DFT results

We ran DFT-PBEsol on Ge$_{5}$Si$_{7}$ (#156) and found that its cell volume per atom is 21 Å3/atom.
We ran PET-OMAD-S (machine-learned potential) on Nb2V2CN3 (Cm) (-1% uniaxial strain along [001]) and found that its strain energy per atom is 1.072 meV/atom and its tension-positive uniaxial stress is -3.586 GPa.
We ran GFN1-xTB (tight binding) on InGaAlAs3 (Cm) and found that its cell volume per atom is 24 Å3/atom.
We ran DFT-r2SCAN on β-Y$_{2}$Si$_{2}$O$_{7}$ (#12) (+1% axial strain in the [001] direction) and found that its length of lattice vector a is 6.867 Å, its cell parameter along the b axis is 8.955 Å, its lattice parameter c is 4.783 Å, its ρ$_{calc}$ is 3.991 g/cc, its average nearest-neighbor distance is 1.742 Å and its smallest first-neighbour distance of oxygen is 1.624 Å. In the lab, Y2Si2O7 (C2/m) shows a = 6.875, b = 8.97, c = 4.721 Å (powder diffraction, on the paper's own axes). In the lab, unstrained Y2Si2O7 (keiviite, monoclinic, thortveitite group, C2/m) shows a density of 4.05 g/cm³.